Calculated properties

With MVS, we obtain for the Ta₇Rh₆ (101̄1) surface [R3̄m, No. 166] (slab thickness = 13.3 Å) a theoretical bandgap of 0.00 eV.
With DFT-HSE06, we obtain for the (001) surface of CaNiIn2 [Cmcm] (7.5 Å film) a theoretical bandgap of 0.00 eV.
With HSE12s, we obtain for YZrGe [I4/mmm, No. 139] a theoretical bandgap of 0.00 eV.
Calculations on Nb₃Ag₂ [Fmmm, No. 69] with DFT-HSE06 yield a theoretical bandgap of 0.00 eV.
With DFT-PBEsol, we obtain for the Ti₄CoCu₃ (100) surface [I4mm, No. 107] (slab thickness = 8.6 Å) a theoretical bandgap of 0.00 eV.
With DFT-HSE06, we obtain for the CaRh₂B₂ (010) surface [Fddd, No. 70] (slab thickness = 9.2 Å) a theoretical bandgap of 0.00 eV.
Calculations on Y₄ZnGa₃ [Imm2, No. 44] with DFT-HSE06 yield a theoretical bandgap of 0.00 eV.
With HSEsol, we obtain for the Ag₄CuAl₃ (110) surface [P2/m, No. 10] (slab thickness = 9.8 Å) a theoretical bandgap of 0.00 eV.
With DFT-HSE06, we obtain for the (10-10) surface of ReO3 [P6/mmm] (6.2 Å film) a theoretical bandgap of 0.00 eV. In experiments on bulk ReO3 (Pm-3m), the band gap is 0 eV (metallic, no gap).
Calculations on ordered In₀.₂₅Ga₀.₇₅As₀.₂₅Sb₀.₇₅ [Pmm2, No. 25] with DFT-PBEsol yield a theoretical bandgap of 0.00 eV.
With DFT-PBEsol, we obtain for GaTaO4 [C2/m] a theoretical bandgap of 3.65 eV. Experiment gives GaTaO4 (P2/c) a band gap of 4.61 eV (powder, diffuse reflectance).
Calculations on the Cs₃IrH₆ (110) surface [Fm3̄m, No. 225] (slab thickness = 12.7 Å) with TM yield a theoretical bandgap of 1.53 eV.
With mBEEF, we obtain for SrSeO4 [P21/c] a theoretical bandgap of 4.77 eV.
With HISS, we obtain for the AgCu₉ (010) surface [C2/m, No. 12] (slab thickness = 7.2 Å) a theoretical bandgap of 0.00 eV.
Calculations on the W₄Mo₄Cr (010) surface [Fmmm, No. 69] (slab thickness = 4.7 Å) with DFT-HSE06 yield a theoretical bandgap of 0.00 eV.
Calculations on the HfCu₂ (112̄0) surface [P6/mmm, No. 191] (slab thickness = 12.7 Å) with DFT-HSE06 yield a theoretical bandgap of 0.00 eV.
Calculations on Cs₂Rb₂OBr₂ [I4/mmm, No. 139] with vdW-DF3-opt1 yield a theoretical bandgap of 0.84 eV.
Calculations on a slab cut parallel to the (001) plane of ZrTaSi (thickness ≈ 7 Å, indices referred to the ordered cell) with DFT-HSE06 yield a theoretical bandgap of 0.00 eV.
Calculations on the CaPtGe (100) surface [Imm2, No. 44] (slab thickness = 8.6 Å) with DFT-PBEsol yield a theoretical bandgap of 0.00 eV.
Calculations on the (001) surface of Au5Zn2 [C2/c] (11.0 Å film) with r2SCAN+SOC yield a theoretical bandgap of 0.00 eV.
With DFT-HSE06, we obtain for ordered YSc₃Sb₀.₅As₃.₅ [Imm2, No. 44] a theoretical bandgap of 0.00 eV.
Calculations on TiTa4Mo5 [P4/mmm] with DFT-PBEsol yield a theoretical bandgap of 0.00 eV.
Calculations on the (110) surface of YbAu2 [I4/mmm] (10.3 Å film) with r2SCAN+D4 (remark: 4f levels left out) yield a theoretical bandgap of 0.00 eV.
Calculations on the (11-20) surface of KZnP [P63/mmc] (6.1 Å film) with rVV10 yield a theoretical bandgap of 0.78 eV.
Calculations on the (101) surface of MnFe2Co3 [P4/mmm] (10.7 Å film) with DFT-HSE06 yield a theoretical bandgap of 0.00 eV.
Calculations on the (100) surface of Zr6PtPd [I4/mmm] (9.3 Å film) with DFT-r2SCAN yield a theoretical bandgap of 0.00 eV.
With DFT-HSE06, we obtain for the (100) surface of BaGa2Al4 [Cmmm] (9.0 Å film) a theoretical bandgap of 0.00 eV.
With r2SCAN+D4, we obtain for the Cu₃Al (112̄0) surface [P3m1, No. 156] (slab thickness = 5.3 Å) a theoretical bandgap of 0.00 eV.
With DFT-r2SCAN, we obtain for La₈SbAs₄S₃ [R3̄m, No. 166] a theoretical bandgap of 0.00 eV.
With DFT-HSE06, we obtain for YAu₂In [P6₃/mmc, No. 194] a theoretical bandgap of 0.00 eV.
With DFT-r2SCAN, we obtain for the CoNiCuAl (110) surface [F4̄3m, No. 216] (slab thickness = 4.0 Å) a theoretical bandgap of 0.00 eV.
With MVS, we obtain for a slab cut parallel to the (0001) plane of CoNi₂ (parent-cubic {111} orientation, thickness of about 12 Å, with replacement of the outermost nickel by platinum) a theoretical bandgap of 0.00 eV.